Compound  Space group  Method  Mean atomic volume [Å³/atom]  observed
BaB2O3F2  P31m, trigonal  DFT-r2SCAN  10.9  -
rubidium auride  Fm-3m, cubic  DFT-r2SCAN  42.1  RbAu (Pm-3m): volume 34.41 Å³/atom (293 K, diffraction)
silver lead fluoride (AgPbF3)  R3c, rhombohedral  r²SCAN+rVV10  15.4  -
calcium iridium germanide (Ca3Ir4Ge4)  I-43m, cubic  DFT-r2SCAN  19.8  -
potassium lithium gallium fluoride (K2LiGaF6)  P4/mmm, tetragonal  DFT-r2SCAN  12.7  -
scandium aluminum fluoride (ScAlF6)  P312, trigonal  DFT-r2SCAN  11.5  -
galenobismutite (PbBi2S4)  -  DFT-r2SCAN  26.1  volume 25.03 Å³/atom (diffraction)
thallium magnesium chloride  Pm-3m, cubic  DFT-PBEsol  24.0  -
barium cadmium tungsten oxide (Ba2CdWO6)  I4/m, tetragonal  DFT-HSE06  14.6  -
SiO2  Pmn21  r²SCAN+rVV10  14.8  SiO2 (P3121): volume 12.58 Å³/atom (diffraction)
Pb2ThS4  I-42d  r²SCAN+rVV10  23.8  -
calcium iridium beryllium boride (CaIr3BeB)  P-6m2, hexagonal  DFT-r2SCAN  13.7  -
potassium tantalum selenide (KTaSe2)  P-6m2, hexagonal  DFT-HSE06  22.4  -
rhodium boride (Rh2B)  Pnma, orthorhombic  DFT-r2SCAN  11.5  -
KBeBr3  Immm  r²SCAN+rVV10  29.0  -
SrPbGeS4  Ama2, orthorhombic  DFT-PBEsol  24.6  -
Rb2SbCl5  I4mm  r²SCAN+rVV10  30.8  -
ordered CsHg2.5Cd0.5  Amm2, orthorhombic  r²SCAN+rVV10  35.1  -
intermetallic Nb2VRu3  Pmma, orthorhombic  r²SCAN+rVV10  14.9  -
LiCuSi  P-3m1  DFT-r2SCAN  13.0  -
intermetallic SrAu5  P6/mmm, hexagonal  DFT-r2SCAN  21.3  volume 21.10 Å³/atom (diffraction)
rubidium beryllium antimonide (RbBeSb)  C2/m, monoclinic  DFT-HSE06  31.8  -
intermetallic Zr2Nb5Zn  R-3m, rhombohedral  DFT-r2SCAN  18.8  -
silver orthoborate-II  -  DFT-r2SCAN  14.4  Ag3BO3 (R32): volume 13.59 Å³/atom (diffraction)